Computed values

Formula	Symmetry	Case	Method	Remark	Computed electronic band gap [eV]	lab value
Cr2InB2	Cmmm	+4.5% uniaxial strain along [010], other dimensions held	HSE06	-	0.00	-
ZnAlPS	R3m, #160	-	TASK	-	3.24	-
In<sub>2</sub>GaAlSb<sub>4</sub>	Pm, #6	-	evGW0@r2SCAN	-	0.56	-
SnPbGe<sub>3</sub>Si<sub>3</sub>	Pm, #6	+1.6% biaxial strain in the (001) plane, other dimensions held	PBEsol	-	0.00	-
1T-silicon ditelluride	-	+2% uniaxial strain along [11-20], other dimensions held	HISS+SOC	-	0.00	-
La<sub>8</sub>AgAuAl<sub>2</sub>	I4/mmm, #139	+1.5% shear strain between [100] and [001]	PBEsol	-	0.00	-
Au<sub>4</sub>AgIn	C2/m, #12	+1.6% uniaxial strain along [001]	r2SCAN	-	0.00	-
Cu<sub>6</sub>AlGe	P-6m2, #187	-	r2SCAN	-	0.00	-
Al<sub>6</sub>WO<sub>12</sub>	R-3, #148	at 4 GPa	mBJ	-	4.12	-
Ag2AuCoO4	Pm	on the lattice of Na2AuCoO4	r2SCANh	doubtful	1.98	-
TaV<sub>2</sub>N<sub>3</sub>	P31m, #157	-	HSE06	-	0.00	-
K2RbCl3	P-3m1, no. 164	-	HSE06	-	6.32	-
orthorhombic silver aluminum oxide	-	+1.2% shear strain between [001] and [010]	DD-RSH-CAM	-	3.98	AgAlO2 (Pna21): optical gap = 2.95 eV (at an unstated temperature, on a powder)
Ta<sub>3</sub>Mo<sub>5</sub>	P-4m2, #115	-	HISS	-	0.00	-
magnesium telluride	P4<sub>2</sub>/mnm, #136	at 2 GPa	PBEsol	-	2.49	MgTe (phase not stated) at ambient pressure: band gap = 3.5 eV (approximate)
SnPb<sub>3</sub>F<sub>4</sub>Br<sub>4</sub>	Cm, #8	-	DD-RSH-CAM	-	4.03	-
HfNi<sub>4</sub>Al<sub>3</sub>	P4/mmm, #123	-	HSE06	-	0.00	-
Hf<sub>2</sub>ZrTiSe<sub>8</sub>	P3m1, #156	-	HISS+SOC	-	0.86	-
TiMoCN	P-6, #174	-	BEEF-vdW	-	0.00	-
HgSnSe	P3m1, #156	-	HSE06	-	0.00	-
MoNi	Pmma	on the lattice of MoPt	HSE06	-	0.00	-
AlB<sub>2</sub>P<sub>3</sub>	P3m1, #156	at 7.5 GPa	HSE03	-	0.00	-
Cs<sub>2</sub>BaCa<sub>2</sub>Se<sub>4</sub>	C2/m, #12	-	HSE06	-	2.89	-
AlBiSe	P2<sub>1</sub>/m, #11	-2.4% uniaxial strain along [010]	HSE06+D3(BJ)	-	0.34	-
Hf<sub>4</sub>AgSnN<sub>2</sub>	P-6m2, #187	-	WC	-	0.00	-
AuInS<sub>2</sub>	R-3m, #166	-	WC	-	0.76	-
SrPt<sub>5</sub>	P6/mmm, #191	+1.2% biaxial strain in the (10-10) plane	PBEsol	-	0.00	-
BaPb3S4	Cmmm	-1.6% uniaxial strain along [010]	DSH	-	1.36	-
LaIr<sub>2</sub>B<sub>2</sub>N	I4/mmm, #139	-	HSE03	-	0.00	-
chalcopyrite ZnGeSb2	I-42d	-	HISS	-	0.93	-
YNi<sub>2</sub>Ga<sub>2</sub>C	P4/mmm, #123	-	HSE06	-	0.00	-
Ti3AlN2	P63/mmc	-	TM	-	0.00	-